Computed values

At the HSE06+D3 level, trigonal Mn4Nb2O9 (P-3c1, #165) (remark: D3 may have made this false) shows an electronic part of the relative permittivity (εel) of 4.64. As measured, CdCr2O4 (Fd-3m) has an electronic permittivity of 4.6 (cubic spinel, single crystal, infrared reflectivity fit). At the HSE level, spinel CdCr2O4 (at the r2SCAN-D3 optimized geometry) (remark: on the structure from r²SCAN+D3) shows an electronic part of the relative permittivity (εel) of 4.45. In experiments on Y3Al5O12 (Ia-3d), the electronic permittivity is 3.5 (garnet). According to r2SCAN with independent particles and r2SCAN's gap, YAG (Y3Al5O12) (Ia-3d) (on the r2SCAN structure) has an electronic part of the relative permittivity (εel) of 3.42. Experiment gives BaO (Fm-3m) an electronic permittivity of 4 (square of refractive index). According to HSE, rock-salt BaO (Fm-3m) has an electronic part of the relative permittivity (εel) of 3.68. In experiments on LiF (Fm-3m), the electronic permittivity is 1.9 (table mostly at 300 K). According to r2SCAN+D3, griceite (LiF) has an electronic part of the relative permittivity (εel) of 2.00. Experimentally, CdGeP2 (I-42d) has an electronic permittivity of 9.85 (chalcopyrite). According to r²SCAN, chalcopyrite CdGeP2 (I-42d) has an electronic part of the relative permittivity (εel) of 10.8. When Si (Fd-3m) is measured, the electronic permittivity is 11.9 (300 K). According to B3LYP, diamond cubic Si (Fd-3m) has an electronic part of the relative permittivity (εel) of 10.9. At the r²SCAN level, double perovskite Ca2AlNbO6 (r2SCAN-D4 optimized structure) shows an electronic part of the relative permittivity (εel) of 4.24. According to HSE, green phase BaSm2CuO5 (r2SCAN-D4 optimized structure) (remark: on the structure from r²SCAN+D4) has an electronic part of the relative permittivity (εel) of 4.32. In the lab, BaS (Fm-3m) shows an electronic permittivity of 4.64 (rock-salt). According to LDA, rock-salt BaS (Fm-3m) has an electronic part of the relative permittivity (εel) of 5.13. According to HSE, monoclinic Bi3FeMo2O12 (C2/c, #15) (at the r2SCAN-D3 optimized geometry) (remark: on the structure from r²SCAN+D3) has an electronic part of the relative permittivity (εel) of 5.18. According to revPBE, montebrasite (LiAl(PO4)(OH)) has an electronic part of the relative permittivity (εel) of 2.72. At the GGA-PBE level, layered perovskite Sr2Nb2O7 (Cmc21, #36) shows an electronic part of the relative permittivity (εel) of 4.65. When CdF2 (Fm-3m) is measured, the electronic permittivity is 2.4 (fluorite, 80 K). At the PBE+D3 level, fluorite CdF2 shows an electronic part of the relative permittivity (εel) of 2.85. Experimentally, GeS (Pnma) has an electronic permittivity of 14.8 (along c). At the r²SCAN level, alpha-GeS shows an electronic part of the relative permittivity (εel) of 9.36. At the HSE level, orthorhombic HoFeO3 (Pnma, #62) (r2SCAN-D4 optimized structure) (remark: on the structure from r²SCAN+D4) shows an electronic part of the relative permittivity (εel) of 4.97.